v2-sregTM gives Y2PdGa (space group P4/mmm) a calculated band gap of 0.00 eV.
rVV10 predicts that 1T-chromium disulfide has a volume of 17.7 Å³ per atom.
BEEF-vdW gives antimony oxysulfide (Sb₂OS₂) (space group Cmc2₁, #36) a volume of 22.5 Å³ per atom. Measurements on Sb2OS2 (P-1) find a volume of 21.36 Å³/atom (diffraction).
MGGAC gives ringwoodite (magnesium orthosilicate) a calculated band gap of 6.47 eV. When Mg2SiO4 (forsterite, Pnma) is measured, the band gap is 8.8 eV.
BEEF-vdW gives MgTiPd2 (space group Fm-3m) a density of states within about 0.2 eV of the Fermi level of 0.927 states/eV per atom, a mean Fermi velocity of 3.532 10⁵ m/s, a shear modulus (Hill average) of 37.45 GPa, a Young's modulus (Hill average) of 101.5 GPa, an elastic constant C11 of 145.3 GPa and an elastic constant C12 of 103.3 GPa.
TPSS predicts that Heusler GaMnCo₂ (+2% biaxial strain in (111), no Poisson relaxation) has a density of states within about 0.2 eV of the Fermi level of 0.628 states/eV per atom, a mean Fermi velocity of 1.945 10⁵ m/s, a spin polarisation near the Fermi level of 59.04 % and a largest spin moment on one atom of 2.756 μB. When unstrained GaMnCo2 (L21, Fm-3m) is measured, the ordered moment is 3 μB (for Mn).
r2SCAN meta-GGA predicts that Al₅Nb (space group R-3c, #167) has a resistivity from phonons at 300 K (in the basal plane) of 15.00 μΩ cm, a resistivity from phonons at 300 K (along c) of 11.82 μΩ cm, an electron-phonon coupling constant λ of 0.179 and an electrons' mean free path at 300 K of 18.10 nm.
DSH gives ordered Ga₀.₂₅Al₀.₇₅N (space group P3m1, #156) (uniaxial strain ε = +1.5% along [0001]) a calculated band gap of 5.21 eV. As measured, Ga0.25Al0.75N (alloy, P63mc) has a band gap of 5.2 eV (film, doped, 295 K, photoluminescence).
r2SCAN meta-GGA gives In3Ga2B2N7 (space group R3m) a volume of 11.6 Å³ per atom.
GGA-PBEsol predicts that GaRb₃P₂O₈ (space group C2/m, #12) has a static dielectric constant of 10.0.
MN15-L predicts that L12 Pt₃V (uniaxial strain ε = +1% along [111]) has a density of states within about 0.2 eV of the Fermi level of 1.018 states/eV per atom, a spin polarisation near the Fermi level of 68.13 % and a largest spin moment on one atom of 2.054 μB. Experimentally, unstrained Pt3V (phase not stated) has an ordered moment of 1 μB (for V, 1.7 K, atomically ordered).
GGA-PBEsol gives Nb₂SrBa₃O₉ (space group P-3m1, #164) a lowest optical phonon at the zone centre (negative if imaginary) of -106.5 cm⁻¹.